Ni3O (P6322) by LDA -> net magnetization 0.00 μB per atom
EuCu2Al (R-3m) by PBEsol -> net magnetization 1.76 μB per atom
InSb3STe5 (Cm) by rVV10 (remark: doubtful: the gap is so narrow that the bands may be crossed or inverted) -> computed E_g 0.11 eV
La4Pt2Pd2As3P (Cm), Cm order by HSE06 (remark: doubtful: it includes the strain energy of another functional's geometry) -> ΔE relative to the Imm2 configuration -5.395 meV atom⁻¹
C5FeO5 (C2/c), at 3 GPa by HSE06+D3 (remark: doubtful: two programs disagree under rVV10) -> average electron effective mass 3.04 m₀
RuAl2 (Fm-3m) by PBEsol -> E_f -0.28 eV/atom
Ba2CoCuN (P4/mmm) by r²SCAN -> density of states within about 0.2 eV of the Fermi energy 0.450 states/eV per atom, arithmetic mean of the Voigt and Reuss shear moduli 30.23 GPa, isotropic Young's modulus in the Voigt–Reuss–Hill (VRH) scheme 77.88 GPa, elastic stiffness coefficient c11 104.5 GPa, elastic stiffness coefficient c12 26.88 GPa, elastic stiffness coefficient c13 19.34 GPa
NaLiHgTe2 (I-4m2) by HSE06 (remark: doubtful) -> hole effective mass m_h* harmonically averaged over directions 0.207 m₀
CrMnAs2 (Pmn21), +0.5% biaxial strain parallel to (100) by HSE06 (remark: doubtful: it relaxed to a cell whose proportions differ from the given one's by over 8%) -> density of states within about 0.2 eV of the Fermi energy 0.246 states/eV per atom, spin polarization around the Fermi energy 89.62 %, maximum atom-resolved spin moment 4.165 μB, E(ε) − E(0) 0.481 meV atom⁻¹, average of the two in-plane principal stresses (tension taken as positive) 0.816 GPa
MnFe14Si (Cmmm) by PET-OMat-S (machine-learned potential) -> E_f -0.06 eV/atom
CuMoSe4 (P1), P1 order with 67% unlike pairs by LDA -> computed E_g 0.00 eV
La4O3 (I4/mmm) by r²SCAN -> density of states within about 0.2 eV of the Fermi energy 0.648 states/eV per atom
Y3Co7Cu2 (R-3m) by r²SCAN -> net magnetization 0.73 μB per atom
CsClF2 (R-3m) by WC -> computed E_g 3.59 eV
delafossite PdCoO2 (R-3m), [0001] axis strained uniaxially by -1% by HSE06 -> computed E_g 0.00 eV [observed: unstrained PdCoO2 (R-3m): band gap 0 eV (a metal, no gap)]
Hg3Be2Se4Te (Imm2) by PET-OMAD-S (machine-learned potential) -> K_0 50 GPa
SnGe2C4Si (Aem2) by PBEsol+D3 -> computed E_g 1.27 eV
HfPdMnGa (F-43m) by WC -> computed E_g 0.00 eV
Cu2HgSnS4 (I-42m) by N12-SX -> computed minimum direct energy gap 0.739 eV [observed: band gap 0.83 eV (powder, UV/Vis/NIR diffuse reflectance)]
NaCdF3 (R3c), [11-20] axis strained uniaxially by -2% by r²SCAN -> computed minimum direct energy gap 4.197 eV
Sn2PtTe6 (P-3m1) by BEEF-vdW -> density of states within about 0.2 eV of the Fermi energy 0.417 states/eV per atom, arithmetic mean of the Voigt and Reuss shear moduli 10.43 GPa, isotropic Young's modulus in the Voigt–Reuss–Hill (VRH) scheme 27.76 GPa, elastic stiffness coefficient c11 72.98 GPa, elastic stiffness coefficient c12 30.17 GPa, elastic stiffness coefficient c13 16.03 GPa
TiSb3P (Pm), +3% uniaxial strain along [010], other dimensions held by HSE06 -> computed E_g 0.00 eV
Fe4Co3Pt2 (Imm2) by PET-OMat-S (machine-learned potential) -> arithmetic mean of the Voigt and Reuss shear moduli 54.29 GPa, isotropic Young's modulus in the Voigt–Reuss–Hill (VRH) scheme 144.4 GPa, Voigt-Reuss-Hill Poisson ratio ν_VRH 0.330, polycrystalline longitudinal elastic wave velocity v_l 4.281 km s⁻¹, transverse wave speed c_T in a polycrystalline solid 2.158 km s⁻¹, Θ_D (elastic) 310.3 K
Mg2AsSb3 (Cmc21) by SevenNet-l3i5 (machine-learned potential) -> arithmetic mean of the Voigt and Reuss shear moduli 6.17 GPa, isotropic Young's modulus in the Voigt–Reuss–Hill (VRH) scheme 17.48 GPa, Voigt-Reuss-Hill Poisson ratio ν_VRH 0.416, polycrystalline longitudinal elastic wave velocity v_l 3.258 km s⁻¹, transverse wave speed c_T in a polycrystalline solid 1.236 km s⁻¹, Θ_D (elastic) 129.5 K